Computed values

HSE06 predicts that Zr2RuPd (No. 225) has a calculated band gap of 0.0 eV.
r2SCAN+D3(BJ) predicts that NaLiGa2S4 (No. 82) has an average electron effective mass of 0.35 mₑ.
PET-OMat-S+D3(BJ) (machine-learned potential) gives BiSb3SeTe5 (No. 6) a lowest ω_opt(Γ) (< 0 if imaginary) of 41.75 1/cm.
Stillinger-Weber (force field) gives wurtzite ZnS (uniaxially strained by -0.8% along [11-20]) an atomic volume of 20 Å3/atom. Experiment gives unstrained ZnS (P63mc) a volume of 19.81 Å³/atom (diffraction).
B3LYP gives KRhTe2 (No. 164) a calculated band gap of 1.4 eV.
PBEsol predicts that TiIrRuGe (No. 119) has an atomic volume of 14 Å3/atom.
PBEsol predicts that YAlPAs (No. 160) has a formation energy from the elements of -0.7 eV per atom.
PBEsol gives HfPdGe (No. 186) an atomic volume of 17 Å3/atom.
AM05 gives Ti2ZnAl (No. 123) a density of states within about 0.2 eV of the Fermi energy of 0.972 states/eV per atom and an average vF of 2.771 10⁵ m/s.
r2SCAN predicts that rhombohedral KNbO3 (No. 160) (uniaxially strained by +0.75% along [1-100]) (remark: doubtful: the cells may differ in a second way, such as a distortion that only some of them made, so their differences needn't come from the stated change) has a lowest ω_opt(Γ) (< 0 if imaginary) of 185.1 1/cm and an ε∞ (isotropic average) of 4.863. In the lab, unstrained KNbO3 (Amm2) shows an electronic permittivity of 4.69.
r2SCAN-L gives ZrAuIn (P63mc) a calculated band gap of 0.0 eV.
PBEsol gives beta1-Cu3Al (uniaxially strained by -0.75% along [111]) an atomic volume of 12 Å3/atom.
PET-MAD-S 1.6 (machine-learned potential) predicts that TiVCSi (No. 25) has an atomic volume of 13 Å3/atom.
M06 predicts that KAuH2 (No. 71) has a calculated smallest direct gap of 2.863 eV.
r2SCAN predicts that Be4CdZn3Te8 (No. 156) has an atomic volume of 26 Å3/atom.
PBEsol gives Hg2Zn3Se4Te (No. 160) (at 6 GPa) an atomic volume of 24 Å3/atom.